Calculated properties

Formula; Space group; System; Method; Average volume per atom [A^3/atom]; measured
B2 cobalt aluminide; -; -; DFT (PBEsol); 11.2; -
fcc gold; -; -; DFT (PBEsol); 17.0; volume 16.88 Å³/atom (293 K, diffraction)
AlB2-type yttrium diboride; -; -1% [11-20] uniaxial strain; DFT (PBEsol); 11.7; unstrained YB2 (P6/mmm): volume 11.98 Å³/atom (diffraction)
AlB2-type scandium diboride; -; -; r2SCAN meta-GGA; 10.1; volume 10.08 Å³/atom (diffraction)
rock-salt lead(II) selenide; -; under 2 GPa; r2SCAN meta-GGA; 28.5; PbSe (Fm-3m) at ambient pressure: volume 28.67 Å³/atom (298 K, diffraction)
InAg; P-3m1; -; DFT (PBE); 22.0; -
Al3Ir; P63/mmc; -1.5% (0001) biaxial strain; DFT (PBEsol); 14.9; -
Ga2Y; P6/mmm; under 1 GPa; DFT (PBEsol); 20.0; Ga2Y (P6/mmm) at ambient pressure: volume 21.10 Å³/atom (diffraction)